First-principles data

ZrSnS$_{4}$ (I$\bar{4}$); PBEsol; lattice constant a 5.644 Å; lattice constant c 10.50 Å; density 3.359 g/cm³; mean distance to the nearest neighbour 2.409 Å
RuAl$_{2}$ (I4/mmm); PBEsol; lattice constant a 3.121 Å; lattice constant c 8.426 Å; density 6.272 g/cm³; mean distance to the nearest neighbour 2.582 Å [experiment: RuAl2 (Fddd): density = 6.206 g/cm³ (X-ray)]
NaAg$_{2}$ (Fd$\bar{3}$m), (001) plane strained biaxially by +0.5%; PBE; density of states within about 0.2 eV of the Fermi level 0.271 states/eV per atom; energy relative to the unstrained cell 0.229 meV/atom; mean in-plane stress, positive in tension 0.332 GPa
GaBP$_{2}$ (P$\bar{4}$m2); PBEsol; bulk modulus 117 GPa
zincblende BP (F$\bar{4}$3m), (111) plane strained biaxially by -4.5%; PBEsol (remark: without LO-TO splitting); top optical phonon 893 cm⁻¹ [experiment: unstrained BP (zinc blende, F-43m): highest zone-centre phonon = 794 cm⁻¹ (300 K, Raman scattering)]
chalcopyrite-type ZnGeP$_{2}$; revTPSS (remark: doubtful: it includes the strain energy of another functional's geometry); energy of formation -0.15 eV per atom [experiment: formation enthalpy = -96.7 kJ/mol]
LaRhSi3 (I4mm); LDA; volume 17.4 Å³ per atom
TiAl$_{3}$ (I4/mmm), using the VAl$_{3}$ cell parameters; PBEsol; resistivity times mean free path, ρλ (in the basal plane) 13.38 10⁻¹⁶ Ω m²; resistivity times mean free path, ρλ (along c) 14.17 10⁻¹⁶ Ω m²
ordered CaSe$_{0.5}$S$_{0.5}$ (P4/mmm); LDA; hole mass (harmonic mean over directions) 0.393 m_e; shear modulus (Hill average) 41.26 GPa; Young's modulus (Hill average) 101.3 GPa; highest zone-centre vibration of the computed cell 235.9 cm⁻¹; energy of mixing from CaS and CaSe in the Fm-3m structure 16.55 meV/atom; Poisson's ratio (Hill average) 0.228
B1 BaS, (001) plane strained biaxially by +0.8%; PET-OMat-S+D3(BJ) (machine-learned potential); energy relative to the unstrained cell 1.413 meV/atom; mean in-plane stress, positive in tension 0.841 GPa
wurtzite AlSb; PBE; calculated smallest direct gap 0.946 eV [experiment: AlSb (F-43m): smallest direct gap = 2.3 eV]
CaGaN (P4/nmm); PBEsol; resistivity from phonons at 300 K (in the basal plane) 9.378 μΩ cm; resistivity from phonons at 300 K (along c) 61.12 μΩ cm; electron-phonon coupling constant λ 0.259; electrons' mean free path at 300 K 18.62 nm
B3 ZnO, -2.4% strain applied along the [110] axis; PET-MAD-S 1.6 (machine-learned potential); energy relative to the unstrained cell 2.529 meV/atom; uniaxial stress, positive in tension -2.813 GPa
β-brass (CuZn) (Pm-3m); PBEsol; bulk modulus 140 GPa [experiment: bulk modulus = 116.2 GPa (298 K, adiabatic)]
TaMo$_{2}$ (P$\bar{3}$m1); r2SCAN; resistivity times mean free path, ρλ (mean over directions) 8.002 10⁻¹⁶ Ω m²; resistivity times mean free path, ρλ (in the basal plane) 8.361 10⁻¹⁶ Ω m²; resistivity times mean free path, ρλ (along c) 7.371 10⁻¹⁶ Ω m²; Poisson's ratio (Hill average) 0.323; longitudinal speed of sound in a polycrystal 5.510 km/s; transverse speed of sound in a polycrystal 2.817 km/s
Ga3P2As (I-4m2); GW (G0W0@PBE); calculated band gap 1.97 eV
beta-SrSi$_{2}$; PET-OMAD-S (machine-learned potential); volume 22.0 Å³ per atom [experiment: volume = 22.63 Å³/atom (diffraction)]
Ru; LDA; volume 13.0 Å³ per atom [experiment: volume = 13.55 Å³/atom (diffraction)]
rocksalt NbC (Fm$\bar{3}$m), pressurized to 2.5 GPa; r2SCAN; volume 11.2 Å³ per atom [experiment: NbC (Fm-3m) at ambient pressure: volume = 11.16 Å³/atom (diffraction)]
GaInP2 (P3m1); PET-OMAD-S (machine-learned potential); energy of formation -0.27 eV per atom
hcp Zn (P63/mmc), +1.2% uniaxial strain along [11-20]; PBEsol (remark: doubtful: the k-mesh, or the interpolation on it, may be too coarse); volume 14.1 Å³ per atom [experiment: unstrained Zn (P63/mmc): volume = 15.21 Å³/atom (diffraction)]
L12 ScGa3 (Pm-3m), -1.5% biaxial strain in the (111) plane; PBEsol (remark: doubtful); electron-phonon coupling constant λ 0.498 [experiment: unstrained ScGa3 (Pm-3m): electron–phonon coupling constant = 0.45 (by McMillan's formula, inverted McMillan formula from Tc and the Debye temperature)]
CsCl-type IrAl, pressurized to 5 GPa; MS2 (remark: doubtful); density of states within about 0.2 eV of the Fermi level 0.232 states/eV per atom
ε-Ni$_{3}$N; r2SCAN; volume 9.6 Å³ per atom